Computed values

FrTl2NbS4 [I-42m], -0.8% uniaxial strain along [110]
functional: r²SCAN
lattice parameter along the a axis: 7.782 Å
lattice constant c: 8.619 Å
mass density: 5.428 g/cc
average nearest-neighbor distance: 2.660 Å
smallest first-neighbour distance of thallium: 3.132 Å
d_max from Tl to its first coordination shell: 3.150 Å

tetragonal BeAl2Te4 [I-4, no. 82]
functional: r²SCAN
lattice parameter along the a axis: 5.883 Å
lattice constant c: 11.81 Å
mass density: 4.659 g/cc
average nearest-neighbor distance: 2.528 Å

SnPtSSe3 [P3m1]
functional: r2SCAN+D3(BJ)
lattice parameter along the a axis: 3.728 Å
lattice constant c: 11.52 Å
mass density: 6.983 g/cc
average nearest-neighbor distance: 2.568 Å

rhombohedral Al2CO (aluminum monoxycarbide) [R-3m, no. 166], at 12 gigapascals
functional: r²SCAN
lattice parameter along the a axis: 3.007 Å
lattice constant c: 28.70 Å
mass density: 3.633 g/cc
average nearest-neighbor distance: 1.912 Å
smallest first-neighbour distance of oxygen: 1.848 Å
d_max from O to its first coordination shell: 1.957 Å
lab value: Al2CO (wurtzite type, P63mc) at ambient pressure: density = 3.09 g/cm³ (X-ray density, x-ray diffraction)

rhombohedral InGa4P2As3 [R3m, no. 160], at 2 gigapascals
functional: HSE06
lattice parameter along the a axis: 3.983 Å
lattice constant c: 48.87 Å
mass density: 5.048 g/cc
average nearest-neighbor distance: 2.403 Å
smallest first-neighbour distance of phosphorus: 2.341 Å
d_max from P to its first coordination shell: 2.484 Å

orthorhombic ZrHf2O [Cmmm, no. 65]
functional: r²SCAN
lattice parameter along the a axis: 4.936 Å
length of lattice vector b: 8.878 Å
lattice constant c: 3.163 Å
mass density: 11.12 g/cc
average nearest-neighbor distance: 2.265 Å
average distance from Hf to its 2 nearest neighbors: 2.198 Å

tetragonal ordered Mg0.5Zn0.5O [I41/amd, no. 141], at 5 gigapascals
functional: r²SCAN
lattice parameter along the a axis: 4.192 Å
lattice constant c: 8.437 Å
mass density: 5.451 g/cc
average nearest-neighbor distance: 2.076 Å
smallest first-neighbour distance of magnesium: 2.069 Å
d_max from Mg to its first coordination shell: 2.096 Å

hexagonal Mg2LaHgP3 [P63/mmc, no. 194], uniaxial strain ∥ [11-20]: -1.2%
functional: PBEsol
lattice parameter along the a axis: 4.252 Å
lattice constant c: 21.12 Å
mass density: 4.875 g/cc
average nearest-neighbor distance: 2.603 Å
smallest first-neighbour distance of lanthanum: 2.967 Å
d_max from La to its first coordination shell: 2.985 Å

orthorhombic CoAu2CuSn2 [Immm, no. 71], uniaxial strain ∥ [100]: +1.5%
functional: PBEsol
remark: not the ground state
lattice parameter along the a axis: 3.934 Å
length of lattice vector b: 4.155 Å
lattice constant c: 12.70 Å
mass density: 12.06 g/cc
average nearest-neighbor distance: 2.662 Å
smallest first-neighbour distance of tin: 2.724 Å

Ir2Ni [P-3m1], +2% uniaxial strain along [11-20]
functional: r²SCAN
lattice parameter along the a axis: 2.681 Å
lattice constant c: 6.329 Å
mass density: 18.44 g/cc
average nearest-neighbor distance: 2.575 Å
smallest first-neighbour distance of nickel: 2.575 Å
d_max from Ni to its first coordination shell: 2.733 Å

rhombohedral Ga4BP4Sb [R3m, no. 160], at 3 gigapascals
functional: r²SCAN
lattice parameter along the a axis: 3.783 Å
lattice constant c: 46.99 Å
mass density: 4.579 g/cc
average nearest-neighbor distance: 2.298 Å

MgCdZn3S5 [R3m]
functional: r²SCAN
lattice parameter along the a axis: 3.904 Å
lattice constant c: 48.33 Å
mass density: 3.851 g/cc
average nearest-neighbor distance: 2.371 Å

orthorhombic B4PAsSb2 [Pmm2, no. 25], at 12 gigapascals
functional: r²SCAN
lattice parameter along the a axis: 3.406 Å
length of lattice vector b: 3.410 Å
lattice constant c: 9.709 Å
mass density: 5.782 g/cc
average nearest-neighbor distance: 2.066 Å
smallest first-neighbour distance of phosphorus: 1.985 Å

rhombohedral Fe7Co [R-3m, no. 166]
functional: r²SCAN
lattice parameter along the a axis: 4.033 Å
lattice constant c: 19.74 Å
mass density: 8.059 g/cc
average nearest-neighbor distance: 2.453 Å

orthorhombic Sr3SSe2 [Immm, no. 71]
functional: r²SCAN
lattice parameter along the a axis: 4.378 Å
length of lattice vector b: 6.203 Å
lattice constant c: 13.15 Å
mass density: 4.212 g/cc
average nearest-neighbor distance: 3.074 Å
average distance from Sr to its 6 nearest neighbors: 3.099 Å

trigonal ordered Hf0.75Zr0.25Se2 [P-3m1, no. 164]
functional: r2SCAN+rVV10
lattice parameter along the a axis: 3.761 Å
lattice constant c: 24.80 Å
mass density: 6.880 g/cc
average nearest-neighbor distance: 2.674 Å

CdP2 [Pna21]
functional: r²SCAN
remark: doubtful: two programs disagree under PBEsol
lattice parameter along the a axis: 9.935 Å
average distance from the Cd site to its 4 nearest neighbors: 2.589 Å
lab value: a = 9.9, b = 5.408, c = 5.171 Å (diffraction, on the paper's own axes)

orthorhombic ordered Ga0.75Al0.25Sb [Amm2, no. 38], uniaxial strain ∥ [001]: +1.2%
functional: HSE06
lattice parameter along the a axis: 4.335 Å
length of lattice vector b: 8.664 Å
lattice constant c: 12.43 Å
mass density: 5.145 g/cc
average nearest-neighbor distance: 2.664 Å
smallest first-neighbour distance of gallium: 2.662 Å

orthorhombic Ti6Cd2Cu [Fmmm, no. 69], uniaxial strain ∥ [010]: +2.25%
functional: r²SCAN
lattice parameter along the a axis: 3.925 Å
length of lattice vector b: 12.22 Å
lattice constant c: 12.91 Å
mass density: 6.176 g/cc
average nearest-neighbor distance: 2.771 Å
smallest first-neighbour distance of copper: 2.761 Å

trigonal Mg5ZnO6 [P-3m1, no. 164], +1.5% equibiaxial strain in (0001)
functional: r²SCAN
lattice parameter along the a axis: 3.022 Å
lattice constant c: 14.48 Å
mass density: 4.102 g/cc
average nearest-neighbor distance: 2.116 Å
smallest first-neighbour distance of zinc: 2.147 Å
d_max from Zn to its first coordination shell: 2.147 Å

orthorhombic Cu2GeSTe2 [Imm2, no. 44], uniaxial strain ∥ [001]: -1.5%
functional: r²SCAN
lattice parameter along the a axis: 4.212 Å
length of lattice vector b: 12.30 Å
lattice constant c: 5.484 Å
mass density: 5.695 g/cc
average nearest-neighbor distance: 2.383 Å
smallest first-neighbour distance of copper: 2.260 Å

TiSi3C4 [Amm2]
functional: r²SCAN
lattice parameter along the a axis: 3.132 Å
length of lattice vector b: 6.315 Å
lattice constant c: 8.920 Å
mass density: 3.391 g/cc
average nearest-neighbor distance: 1.903 Å

Pt6CdAg3 [Pm], +2.25% biaxial strain in the (010) plane
functional: r²SCAN
lattice parameter along the a axis: 4.941 Å
length of lattice vector b: 2.763 Å
lattice constant c: 12.16 Å
mass density: 16.22 g/cc
average nearest-neighbor distance: 2.763 Å
smallest first-neighbour distance of cadmium: 2.763 Å

monoclinic Mg3Zn3GeO8 [C2/m, no. 12]
functional: r²SCAN
lattice parameter along the a axis: 8.436 Å
length of lattice vector b: 8.451 Å
lattice constant c: 5.965 Å
mass density: 5.181 g/cc
average nearest-neighbor distance: 2.012 Å
lattice parameter β (conventional cell): 134.9 degrees

chalcopyrite CuBS2, uniaxial strain ∥ [110]: +0.5%
functional: r²SCAN
lattice parameter along the a axis: 5.000 Å
lattice constant c: 9.019 Å
mass density: 4.079 g/cc
average nearest-neighbor distance: 2.027 Å
smallest first-neighbour distance of sulfur: 1.948 Å
d_max from S to its first coordination shell: 1.951 Å
lab value: unstrained CuBS2 (I-42d): a = 5.044, c = 8.947 Å (powder X-ray diffraction)

hexagonal YPd2Al [P63/mmc, no. 194], at 3 gigapascals
functional: r²SCAN
lattice parameter along the a axis: 4.318 Å
lattice constant c: 9.040 Å
mass density: 7.480 g/cc
average nearest-neighbor distance: 2.678 Å
smallest first-neighbour distance of yttrium: 2.934 Å
d_max from Y to its first coordination shell: 2.972 Å
lab value: YPd2Al (P63/mmc) at ambient pressure: a = 4.339, c = 9.105 Å (single crystal, single-crystal X-ray diffraction)

Hg2MgSe2Te [I-4m2]
functional: r²SCAN
lattice parameter along the a axis: 4.438 Å
lattice constant c: 18.43 Å
mass density: 6.505 g/cc
average nearest-neighbor distance: 2.665 Å
average distance from Mg to its 4 nearest neighbors: 2.593 Å

tetragonal AgGaO2 (silver gallium oxide) [I-42d, no. 122], uniaxial strain ∥ [110]: +2.4%
functional: HSE06
lattice parameter along the a axis: 5.167 Å
lattice constant c: 8.236 Å
mass density: 6.333 g/cc
average nearest-neighbor distance: 1.981 Å
smallest first-neighbour distance of gallium: 1.846 Å
d_max from Ga to its first coordination shell: 1.848 Å

rhombohedral Ir2CuAl4 [R-3m, no. 166]
functional: r²SCAN
lattice parameter along the a axis: 4.212 Å
lattice constant c: 19.96 Å
mass density: 9.027 g/cc
average nearest-neighbor distance: 2.503 Å

Ni2Al [Cmc21], at 10 GPa
functional: r²SCAN
lattice parameter along the a axis: 2.529 Å
length of lattice vector b: 7.988 Å
lattice constant c: 6.566 Å
mass density: 7.230 g/cc
average nearest-neighbor distance: 2.398 Å
smallest first-neighbour distance of aluminum: 2.354 Å

tetragonal BeAg2SiTe4 [I-4, no. 82]
functional: r²SCAN
lattice parameter along the a axis: 6.260 Å
lattice constant c: 11.46 Å
mass density: 5.642 g/cc
average nearest-neighbor distance: 2.550 Å

trigonal CsRbHgF6 [P3m1, no. 156]
functional: r²SCAN
lattice parameter along the a axis: 6.185 Å
lattice constant c: 4.972 Å
mass density: 5.373 g/cc
average nearest-neighbor distance: 2.295 Å